crystal	symmetry	case	observed	theory	cell volume per atom [Å³/atom]
intermetallic Ti2Pd	Fmmm, no. 69	-	Ti2Pd (I4/mmm): volume = 16.00 Å³/atom (diffraction)	HSE06	15.9
hafnium niobium nitride (Hf2Nb3N4)	P-3m1, no. 164	-	-	SevenNet-0 (machine-learned potential)	12.2
Nb2Fe3Co	R-3m	-	-	PBEsol	12.4
L10 PtPd	-	-	-	TPSS	15.1
PbSi3Ge4	R3m, no. 160	-	-	PBEsol	23.5
Pb2Sb2O7	C2/m, no. 12	-	Pb2Sb2O7 (Fd-3m): volume = 12.78 Å³/atom (diffraction)	Hartree-Fock	18.6
Bi2Sb2SSeTe4	Cm	-	-	optPBE-vdW	32.8
SrCO3	R3m, no. 160	-	SrCO3 (Pnma): volume = 12.95 Å³/atom (diffraction)	HSE12s	12.9
Cu2TlAlSeS3	P1, no. 1	-	-	SevenNet-l3i5 (machine-learned potential)	21.5
AsSBr	P-1, no. 2	at 6 GPa	-	optB88-vdW	21.9
Sc2SbBi	P6_3/mmc, no. 194	(0001) plane strained biaxially by +1%	-	SevenNet-l3i5 (machine-learned potential)	26.7
Cs2MgBrClI2	Immm	-	-	r²SCAN	39.1
Ba2HfTiRh2P4	C222	-	-	r2SCAN+SOC	21.5
intermetallic Nb2RuMo	Pmmm, no. 47	-	-	PBEsol	15.8
niobium cobalt iridium silicide (NbCoIrSi2)	I-4m2, no. 119	-	-	r²SCAN	13.8
LaPdGe2Si	I4mm, no. 107	(100) plane strained biaxially by -1%	-	r²SCAN	19.4